formula & space group & system & functional & remark & result & expt. \\
\hline
Al$_{3}$F$_{11}$ & P2$_{1}$/c, no. 14 & (001) surface & DFT (r2SCAN) & - & surface formation energy 0.9 J m-2 & - \\
MgAl$_{2}$Te$_{2}$S$_{2}$ & R-3m, no. 166 & Be substitutional on Al (BeAl) & the study of a defect (r²SCAN+rVV10, against HSE06's band edges, with one trapped carrier's self-interaction removed) & - & energy of formation of the defect with the Fermi energy at the gap centre, in the growth limit that favours it 0.56 eV & - \\
BaCuInS$_{3}$ & Cmcm, no. 63 & - & r²SCAN+rVV10 & - & net magnetization 0.0 μB per atom & - \\
Ta$_{3}$Ag & C2/m, no. 12 & - & DFT-PBEsol & - & formation energy 0.1 eV/atom & - \\
Ca$_{3}$Pr$_{22}$C$_{8}$Br$_{40}$ & P-1, no. 2 & - & r²SCAN+rVV10 & - & volume 30 Å3/atom & - \\
Ti$_{4}$CuO$_{2}$ & P6$_{3}$/mmc, no. 194 & - & DFT (r2SCAN) & - & net magnetization 0.0 μB per atom & - \\
Na$_{2}$Dy$_{8}$Ge$_{6}$O$_{24}$(O$_{2}$) & P-3, no. 147 & - & DFT (r2SCAN) & 4f moments left out & net magnetization 0.0 μB per atom & - \\
AlCaFeO$_{5}$Sr & P2$_{1}$2$_{1}$2$_{1}$, No. 19 & - & DFT (r2SCAN) & - & net magnetization 0.0 μB per atom & - \\
CsNaMnAs$_{2}$O$_{6}$ & P2$_{1}$/c, no. 14 & - & r²SCAN+U & - & ρ$_{calc}$ 3.72 g/cm^3; formation energy with respect to competing phases 54 meV per atom & - \\
Sc$_{2}$NCl$_{2}$ & P-3m1, no. 164 & - & r²SCAN+rVV10 & - & ρ$_{calc}$ 3.41 g/cm^3; formation energy with respect to competing phases -43 meV per atom; cohesive energy per atom 5.51 eV/atom; total density of states (TDOS) at E$_{F}$ 0.28 per eV per atom & - \\
Zr8AgAl2Pb4N4 & Pm & - & DFT (r2SCAN) & - & ρ$_{calc}$ 8.04 g/cm^3; formation energy with respect to competing phases 101 meV per atom; cohesive energy per atom 5.45 eV/atom; total density of states (TDOS) at E$_{F}$ 0.30 per eV per atom & - \\
MnPt$_{4}$ & C2/m, no. 12 & - & DFT (r2SCAN) & - & volume 15 Å3/atom & - \\
Zr$_{3}$N$_{4}$ & P6$_{3}$/m, no. 176 & (12-30) surface & DFT (r2SCAN) & - & surface formation energy 1.2 J m-2 & - \\
Cd$_{3}$SiO$_{5}$ & R3m, no. 160 & - & DFT (r2SCAN) & - & net magnetization 0.0 μB per atom & - \\
Ra$_{2}$Pt & P-3m1, no. 164 & - & r²SCAN+rVV10 & - & sliding barrier ΔE$_{slide}$ 0.77 meV/Å^2; interlayer sliding barrier (at the harder gap if there are two) 0.77 meV/Å^2 & - \\
BeZnGe$_{2}$As$_{4}$ & I-4, no. 82 & - & DD-RSH-CAM with spin-orbit coupling & - & calculated E$_{g}$^dir − E$_{g}$ (DD-RSH-CAM) 0.31 eV & - \\
Zr30In5CBi18 & P-31m & - & DFT-PBEsol & - & shear elastic modulus 59 GPa; modulus of elasticity 148 GPa & - \\
La6(NH2)2As5 & P21/c & - & r²SCAN+D4 & - & shear elastic modulus 26 GPa; modulus of elasticity 63 GPa & - \\
Cs$_{2}$SiF$_{6}$ & Fm-3m, no. 225 & face: (1 0 0) & r²SCAN+rVV10 & - & minimum surface energy among terminations of the (100) plane 0.38 J m-2 & - \\
Ag$_{4}$HgGe$_{2}$S$_{7}$ & Cc, no. 9 & (110) surface & DFT (r2SCAN) & - & surface formation energy 0.3 J m-2 & - \\
Ni$_{2}$Nb$_{9}$S$_{6}$ & P-62m, no. 189 & (21-30) surface, nonmagnetic calculation & r²SCAN+rVV10 & - & surface formation energy 1.6 J m-2 & - \\
C$_{53}$O & R3m, no. 160 & (10-11) surface & DFT (r2SCAN) & may be polar & surface formation energy 4.2 J m-2 & - \\
Y$_{4}$Rh$_{2}$N & P4/mmm, no. 123 & - & DFT (r2SCAN) & - & formation energy -1.0 eV/atom & - \\
Cd3GeTe4 & I-42m & (103) surface & r²SCAN+rVV10 & - & surface formation energy 0.3 J m-2 & - \\
La$_{3}$Pd$_{2}$Ga & Cmcm, no. 63 & - & DFT (r2SCAN) & - & net magnetization 0.0 μB per atom & - \\
Cs$_{2}$MgCl$_{4}$ & I4/mmm, no. 139 & - & DFT (r2SCAN) & - & volume 32 Å3/atom & Cs2MgCl4 (Pnma): volume 34.72 Å³/atom (diffraction) \\
BaIr$_{2}$B$_{2}$ & I4/mmm, no. 139 & - & DFT (r2SCAN) & - & shear elastic modulus 67 GPa; modulus of elasticity 167 GPa & - \\
MgTi2N & P-3m1 & - & DFT (r2SCAN) & the magnetic order is undecided & net magnetization 0.0 μB per atom & - \\
Ta$_{2}$WC$_{3}$ & Pnma, no. 62 & dilute Cu solute & DFT (r2SCAN) & - & Cu solution enthalpy 3.10 eV; solution enthalpy ΔH$_{sol}$ of Cu at the solid solubility limit 3.10 eV; Cu-induced volume change per dopant atom -1.8 Å³; heat of solution at saturation minus that from the element 0.00 eV & - \\
ZnInSnN$_{3}$ & Pnnm, no. 58 & - & DFT (r2SCAN) & - & bulk modulus K 146 GPa & - \\
Bi2AuTe4 & R-3m & - & r²SCAN+rVV10 & - & calculated energy band gap 0.0 eV & - \\
CuAl$_{5}$O$_{8}$ & F-43m, no. 216 & - & DFT (r2SCAN) & - & net magnetization 0.0 μB per atom & - \\